At the GGA-PBEsol level, L12 LaSn3 (Pm-3m) (+2.25% [001] uniaxial strain) shows a lowest Γ-point phonon frequency excluding acoustic modes (imaginary reported as negative) of 53.79 cm⁻¹.

According to GGA-PBEsol, FeNi3B2 (Fmm2) ((100) biaxial strain, ε_∥ = +1.5%, ε_⊥ = 0) has a magnetic moment per atom of 0.40 μB/atom.

According to LDA, SbNbS4 (P3m1) (remark: doubtful: it includes the strain energy of another functional's geometry) has an enthalpy of formation of -0.66 eV/atom.

According to LDA, SiGe2C (P3m1) has a volume of 15.5 Å³ per atom.

At the GGA-PBE level, a freestanding sheet of InSe shows an a-axis lattice constant of 4.085 Å, a mean distance to the closest neighbouring atom of 2.682 Å and a thickness excluding van der Waals radii of 5.380 Å.

According to GGA-PBEsol, KLiO8I2 (R-3m) (at 5 GPa) has a computed direct gap E_g,dir of 1.759 eV.

At the vdW-DF-cx level, PTaF8 (Cmmm) (at 1.5 GPa) shows a computed energy gap of 2.32 eV.

At the revPBE level, CaGaGeH (P3m1) (-1% biaxial strain in the (0001) plane) shows a directionally averaged hole effective mass (harmonic mean) of 0.112 m₀.

At the PET-OMAD-S (machine-learned potential) level, HfZrN2 (P-6m2) (P-6m2 order with 25% unlike pairs) shows a volume of 11.5 Å³ per atom.

According to PET-OMat-S (machine-learned potential), NbFeCo3Cu3 (P-4m2) (-1.2% [001] uniaxial strain) has a volume of 12.1 Å³ per atom.

At the LAK level, LiBF4 (Cmcm) shows an average electron effective mass of 0.69 m₀.

According to GGA-PBEsol, FeAl2O4 (Fd-3m) (biaxial ε_∥ = +1.5%, (001) plane) has a volume of 9.7 Å³ per atom. Measurements on unstrained FeAl2O4 (Fd-3m) find a volume of 9.69 Å³/atom (diffraction).

According to SevenNet-0 (machine-learned potential), InSb (Cmcm) (remark: doubtful) has a volume of 30.0 Å³ per atom. Experimentally, InSb (F-43m) has a volume of 33.85 Å³/atom (diffraction).

At the GGA-PBE level, Ba2CaCl6 (I4/mmm) shows an average electron effective mass of 0.44 m₀.

At the PET-OMat-S+D3(BJ) (machine-learned potential) level, Sb4S4BrI3 (Pm) (-0.5% [001] uniaxial strain) shows a volume of 28.2 Å³ per atom.

At the rev-vdW-DF2 level, Si5C4Sn (R3m) (at 1.5 GPa) shows a relative volume change of -1.396 %.